Calculated properties

## triclinic Rb2SbBrCl4 (space group P1, #1)
r2SCAN+rVV10 results
formation enthalpy: -1.65 eV/atom

## orthorhombic CrOF (space group Pmn2_1, #31)
HSE06 results
calculated bandgap: 3.91 eV

## triclinic MnMo2O8 (space group P-1, #2)
r2SCAN+U results
maximum on-site magnetic moment: 2.58 Bohr magnetons
μ_0M_s: 0.00 T
ferromagnetic stabilization energy relative to the lowest competing magnetic order: -8 meV per magnetic atom

## orthorhombic NaCaSb (space group Pnma, #62)
r2SCAN+rVV10 results
formation enthalpy: -0.96 eV/atom

## α-MoB2
r2SCAN results
density ρ: 7.45 g/cc
energy relative to the most stable decomposition products: 177 meV/atom
density of states at the Fermi level: 0.49 per eV per atom
experiment: density = 7.8 g/cm³ (hexagonal)

## tetragonal RbCrF3 perovskite (space group I4/mcm, #140)
r2SCAN results
density ρ: 4.23 g/cc
energy relative to the most stable decomposition products: 47 meV/atom
cohesive energy (E_coh): 4.26 eV/atom

## hexagonal CsCoCl3 (space group P6_3/mmc, #194)
r2SCAN+U+rVV10 results
density ρ: 3.74 g/cc

## trigonal NaYF4 (space group P3, #143)
r2SCAN results
formation enthalpy: -4.01 eV/atom
experiment: NaYF4 (alloy, P-6): formation enthalpy = -2311 kJ/mol (298 K, oxide melt solution calorimetry)

## cubic AcPtSb (space group F-43m, #216)
optB86b-vdW results
net spin moment: 0.00 μB/atom

## monoclinic Ca3(CN2)Te2 (space group C2/m, #12)
HSE06 results
calculated bandgap: 2.21 eV

## orthorhombic HfTi2N3Cl3 (space group Aea2, #41)
HSE06 results
calculated bandgap: 1.87 eV

## AgTcO4 (space group I-42m)
HSE06 results
calculated lowest direct bandgap: 2.37 eV

## trigonal NaAgI2 (space group P3m1, #156)
r2SCAN+rVV10 results
net spin moment: 0.00 μB/atom

## CaSnP2 (space group I-42d)
r2SCAN results
V/N: 26.9 Å³/atom

## trigonal LiCrVF6 (space group P-31c, #163)
r2SCAN+rVV10 results
V/N: 10.4 Å³/atom

## cubic CeFe4Sb12 (space group Im-3, #204)
r2SCAN results
maximum on-site magnetic moment: 1.18 Bohr magnetons
μ_0M_s: 0.00 T
absolute value of the spin polarization at E_F: 100 %